DFT results

1. MnPtCoGe (F-43m): r2SCAN+SOC computed bandgap 0.00 eV
2. PbIn₂HgI₃Cl (P-1), P1-ordered, unlike-pair fraction 47%: GGA-PBEsol mean atomic volume 34.2 Å³/atom
3. ScOF (R-3m): HSE computed bandgap 6.27 eV
4. LiScHfCoCu2Al3 (Pm): BEEF-vdW E_form -0.33 eV per atom
5. Ge2H4O2SSe (Pc), at 1 GPa: r2SCAN+D3(BJ)-ATM mean atomic volume 13.7 Å³/atom
6. Sn₂MgSe₃ (Immm): SOGGA mean atomic volume 24.3 Å³/atom
7. Zn₃Pd₂Y (P6/mmm): PET-OMAD-S (machine-learned potential) elastic stiffness constant C44 49.49 GPa, VRH Poisson's ratio 0.313, polycrystalline P-wave velocity 4.674 km s⁻¹, aggregate shear-wave velocity VS 2.439 km s⁻¹, elastic Debye temperature θD 319.1 K
8. NiIr2Si2 (P-3m1): r²SCAN bulk elastic modulus 231 GPa
9. NbS (P-6m2): GGA-PBEsol E_form -1.10 eV per atom
10. Hg₃Cd₃Sn₂Se₂Te₆ (P1): GGA-PBEsol E_form -0.22 eV per atom
11. AgNb (P4/nmm): HSE (remark: doubtful: it includes the strain energy of another functional's geometry) E_form 0.27 eV per atom
12. OsBaF₆ (R-3): GGA-PBEsol lattice constant a 7.428 Å, length of lattice vector c 7.202 Å, mass density 6.393 g/cc, mean nearest-neighbour (NN) spacing 2.052 Å [lab value: a = 7.329, c = 7.266 Å (single crystal, 100 K, single-crystal X-ray diffraction)]
13. Ni2PdAl (P4/mmm), on the lattice of PdPt2Al: r²SCAN net magnetization 0.23 μB/atom
14. AlPtCuTi (F-43m): r2SCAN+rVV10 E_form -0.77 eV per atom
15. Cd₃SeTe₂ (I4/mmm), under 3 GPa pressure: HSE computed bandgap 0.00 eV
16. ZnPd₃Sc₄ (P4/mmm): BEEF-vdW E_form -0.74 eV per atom
17. In2ZnN (Cmcm), +3% uniaxial strain along [100]: MACE-MPA-0 (machine-learned potential) strain-induced change in total energy 1.843 meV/atom, σ_uniaxial (tensile > 0) 1.037 GPa
18. Bi₂MgLa (I4/mmm): HSE E_form -0.74 eV per atom
19. Bi₂LaO₄Cl (P4/mmm), (001) plane strained biaxially by +1%: r2SCAN+rVV10 directionally averaged hole effective mass (harmonic mean) 1.085 m₀, median optical transition energy 6.616 eV, strain-induced change in total energy 2.123 meV/atom, mean biaxial stress (tension positive) 2.181 GPa
20. PtRu₃Zr₂Si₂Ge (Amm2): HSE E_form -0.87 eV per atom
21. SrPdSn3 (I4mm): r2SCAN+rVV10+SOC E_form -0.62 eV per atom
22. Cs3AuGe4 (Pmmn): r²SCAN lattice constant a 7.262 Å, unit-cell edge length b 13.15 Å, length of lattice vector c 6.158 Å, mass density 5.006 g/cc, mean nearest-neighbour (NN) spacing 2.968 Å, minimum distance from Ge to its nearest neighbors 2.546 Å [lab value: a = 7.179, b = 12.993, c = 6.122 Å (diffraction, on the paper's own axes)]
23. Ta₂HfSiC₄ (P3m1): GGA-PBEsol E_form -0.01 eV per atom
24. ε1-Cu₃Ge (Pmmn), -2% uniaxial deformation along [100]: r²SCAN lattice constant a 4.096 Å, unit-cell edge length b 5.279 Å, length of lattice vector c 4.557 Å, mass density 8.875 g/cc, mean nearest-neighbour (NN) spacing 2.543 Å, minimum distance from Cu to its nearest neighbors 2.535 Å [lab value: Cu3Ge (Pmmn): a = 4.2 Å (on the paper's own axes)]